First-principles data

| compound | symmetry | experiment | functional | remark | net magnetic moment μ [Bohr magnetons per atom] |
|---|---|---|---|---|---|
| Fe3P | I-4 | saturation moment per atom = 1.44 μB (saturation, extrapolated) | r2SCAN | - | 1.7 |
| half-Heusler CoMnTe | - | - | PBE | - | 1.3 |
| orthorhombic C3Re4W2 | Pbcn | - | r2SCAN | - | 0.0 |
| hexagonal AgAsLi2 | P63/mmc | - | r2SCAN+rVV10 | - | 0.0 |
| hexagonal GeRh3Y2 | P63/mmc | - | r2SCAN | - | 0.0 |
| rhombohedral AsHfO7V | R3 | - | r2SCAN | - | 0.0 |
| Ca2HfTiO6 | R3 | - | r2SCANh | - | 0.0 |
| KAgO | P63/mmc | - | r2SCAN | - | 0.0 |
| tetragonal ordered CsBa0.5Ca0.5Sb | P4/nmm | - | r2SCAN+rVV10 | - | 0.0 |
| orthorhombic CaFeN2Na | P212121 | - | r2SCAN | - | 0.0 |
| magnesiochromite (magnesium chromite) | - | - | r2SCAN | - | 0.0 |
| Pt5SbTe4 | R3m | - | r2SCAN | - | 0.0 |
| orthorhombic FO5SbW | Ima2 | - | r2SCAN | - | 0.0 |
| monoclinic I2TeZr | C2/m | - | HSE06 | - | 0.0 |
| monoclinic Fe3MgMn2O8 | Cm | - | r2SCAN+U | - | 1.0 |
| Cs8Cu7Cl16 | Immm | - | r2SCAN | - | 0.0 |
| tetragonal Be3CoNi | P4/mmm | - | r2SCAN | - | 0.0 |
| cubic perovskite barium ruthenate | Pm-3m | saturation moment per atom = 0.16 μB (3C cubic perovskite) | r2SCAN | - | 0.4 |
| orthorhombic CuMn2Se3Tl | Cmme | - | r2SCAN | - | 0.0 |
| cubic Cr6IrSi | Pm-3 | - | PBE | - | 0.0 |
| orthorhombic CoNbTe2 | Pmna | - | r2SCAN+rVV10 | - | 0.0 |
| L12 Rh3Zr | Pm-3m | - | PBE | - | 0.0 |
| monoclinic CuFe2KSe4 | P2 | - | r2SCAN | - | 0.0 |
| KCrSn2O6 | P2/m | - | r2SCAN+U | the magnetic order is undecided | 0.0 |